First-principles data

According to r2SCAN, rhombohedral NbNaO₃ in R3m has a formation energy of -2.8 eV/atom. In experiments on NbNaO3 (Pbcm), the formation enthalpy is -1315.9 kJ/mol, or -2.7277 eV/atom (298 K).

At the rev-vdW-DF2 level, tetragonal Ge₄SnSeTe₄ in P4mm shows a formation energy of 0.1 eV/atom.

According to PBE, cubic Si₃N₄ (remark: doubtful: it includes the strain energy of another functional's geometry) has a formation energy of -0.9 eV/atom. Experimentally, it has a formation enthalpy of -776 kJ/mol, or -1.149 eV/atom (powder, oxide melt drop solution calorimetry).

At the SCAN level, monoclinic AlGa₂Sb₃ in Cc (remark: doubtful: it includes the strain energy of another functional's geometry) shows a formation energy of -0.2 eV/atom.